First-principles data

Compound, Space group, Functional, Result, experiment
orthorhombic I7RbSn2Tl2, Imm2, r2SCAN+rVV10, computed band gap Eg 1.42 eV, -
orthorhombic N4Na2ReTm, Pmn21, r2SCAN shifted to the HSE06 gap, long-wavelength index of refraction 2.23; clamped-ion dielectric permittivity ε(∞) 4.98; optical constant n at 589 nm 2.35; birefringence Δn at long wavelengths 0.151; birefringence at 589 nm 0.186; Abbe coefficient 14, -
GaSb3(PO4)6, R3, r2SCAN, modulus of rigidity 51.6 GPa; E 125 GPa; Poisson's ratio 0.21; ρ 3.79 g/cm^3; K 71.8 GPa; universal elastic anisotropy index 0.47, -
orthorhombic Li2O7P2Pd, Imma, r2SCAN, bulk modulus B 33 GPa, -
trigonal Bi4GeTe7, P-3m1, r2SCAN+rVV10, Bi 6s orbital occupancy per atom 2.0; occupied Bi 6s band centre relative to the VBM -10.91 eV; Bi 6p orbital occupancy per atom 2.6; Ge 4s orbital occupancy per atom 1.9; occupied Ge 4s band centre relative to the VBM -7.17 eV; Ge 4p orbital occupancy per atom 2.1, -
Sr2Rh4AuSb3, P-4m2, r2SCAN, magnetic moment per atom 0.00 μB per atom, -
monoclinic As3Mg2Sr2, C2/m, HSE06, computed lowest direct bandgap 1.10 eV; computed band gap with SOC 1.00 eV, -
monoclinic Cl4CsU, C2/c, r2SCAN+U, enthalpy of formation -2.25 eV atom⁻¹, -
monoclinic InSb2Te, C2/m, r2SCAN+rVV10, Sb–Sb nearest-neighbor distance 2.91 Å; nearest-neighbour In–Sb distance 2.98 Å; nearest-neighbour In–Te distance 3.11 Å, -
orthorhombic AuMg3Zn, Imma, r2SCAN, enthalpy of formation -0.28 eV atom⁻¹, -
tetragonal K4O12TiU3, I4/mmm, r2SCAN+U, magnetic moment per atom 0.00 μB per atom, -
hexagonal In9Ni2Sr, P6/mmm, r2SCAN, density of states at the Fermi energy 0.41 per eV per atom, -
monoclinic AgCa4Pd, C2/c, r2SCAN, volume-normalized absorption cross section of a small nanosphere in water (400–700 nm) 57 μm²/μm³; volume-normalized absorption cross section of a small nanosphere in water (700–1350 nm) 5.1 μm²/μm³, -
tetragonal MgPd9Ta2, P4/mmm, r2SCAN, L* 83; a* -4; b* coordinate in CIELAB colour space 2; chroma C* 4, -
cubic perovskite CsYbF3, Pm-3m, r2SCAN, volume-normalized absorption cross section of a small nanosphere in water (400–700 nm) 9.3 μm²/μm³; volume-normalized absorption cross section of a small nanosphere in water (700–1350 nm) 0.83 μm²/μm³, -
rhombohedral IrPd2Sc4Sn, R-3m, r2SCAN, ε2 at 3 eV excluding the intraband (Drude) term 10; ε2 at 5 eV excluding the intraband (Drude) term 13, -
orthorhombic O7P2U, Pna21, r2SCAN+U, U spin moment magnitude (with SOC) 1.60 μB, -
cubic AgAuScY, F-43m, r2SCAN, ε2 at 0.5 eV excluding the intraband (Drude) term 90; ε2 at 0.75 eV excluding the intraband (Drude) term 36; ε2 at 1 eV excluding the intraband (Drude) term 14; ε2 at 1.25 eV excluding the intraband (Drude) term 8.8; ε2 at 1.5 eV excluding the intraband (Drude) term 8.8; ε2 at 2 eV excluding the intraband (Drude) term 6.6, -
Sr3Fe2MoO9, P-3m1, r2SCAN+U, modulus of rigidity 86.8 GPa; E 221 GPa; Poisson's ratio 0.27; ρ 5.54 g/cm^3; K 160 GPa; universal elastic anisotropy index 0.07, -
orthorhombic BaI3K, Cmcm, HSE06, computed lowest direct bandgap 4.66 eV; computed band gap with SOC 4.20 eV; computed smallest direct gap including spin–orbit coupling (SOC) 4.45 eV, -
monoclinic Br4CaYb, C2/m, r2SCAN shifted to the HSE06 gap + spin-orbit coupling, direct absorption edge (α = 1 μm⁻¹) 2.80 eV; computed absorption onset relative to the band gap 0.01 eV; direct absorption edge (α = 10 μm⁻¹) 3.04 eV; absorption coefficient at 589 nm from direct transitions 0.00 per μm; ideal solar cell efficiency for a 0.5 μm thick absorber with direct absorption only 7.0 %, -
rhombohedral Cs3I8Mn2, R-3m, r2SCAN+U+rVV10, enthalpy of formation -1.18 eV atom⁻¹, -
triclinic C14H20N2NiO8S2, P-1, r2SCAN+rVV10, mean atomic volume 9.1 Å³ per atom, "volume = 9.72 Å³/atom (296 K, diffraction)"
BaPo(BO3)2, R-3, HSE06, computed lowest direct bandgap 4.72 eV; computed band gap with SOC 3.82 eV; computed smallest direct gap including spin–orbit coupling (SOC) 3.82 eV, -
CsK2UF8, I4/mmm, r2SCAN+U, electron effective mass mn* (density of states) 25 m_e; electron effective density of states (Nc) at 300 K 3.1e+21 cm^-3; energy of the next same-spin conduction band above the lowest conduction band 0.00 eV; energy of the opposite-spin conduction band minimum above the CBM 0.72 eV; hole density-of-states effective mass 25 m_e; effective density of states in the valence band at 300 K 3.1e+21 cm^-3, -
tetragonal Mn4NiZr5, P4/mmm, r2SCAN, saturation magnetisation μ_0M_s 0.036 T; spin polarization at EF -3 %, -
AgPu(PO4)2, P-1, r2SCAN shifted to the HSE06 gap, refractive index for 589 nm light polarised at an angle of 58° to the a-axis 1.84; refractive index for 589 nm light polarised at an angle of 41° to the a-axis 2.03; refractive index at 589 nm in a direction 47° from the b axis 2.20, -
monoclinic AgAuCl2I2, C2/c, r2SCAN+rVV10, conduction-band effective mass 1.20 m_e, -
trigonal GaO4SiTl, P31c, HSE06, computed lowest direct bandgap 5.37 eV; computed band gap with SOC 5.10 eV; computed smallest direct gap including spin–orbit coupling (SOC) 5.17 eV, -
tetragonal Au4Ba2Ge3Mg, P-4m2, r2SCAN, volume-normalized absorption cross section of a small nanosphere in water (400–700 nm) 19 μm²/μm³; volume-normalized absorption cross section of a small nanosphere in water (700–1350 nm) 7.2 μm²/μm³, -
orthorhombic La3NiSn2, Pnma, r2SCAN, saturation magnetisation μ_0M_s 0.062 T; spin polarization at EF 53 %, -
FeNi6Pd, P4/mmm, r2SCAN, density of states at the Fermi energy 0.81 per eV per atom, -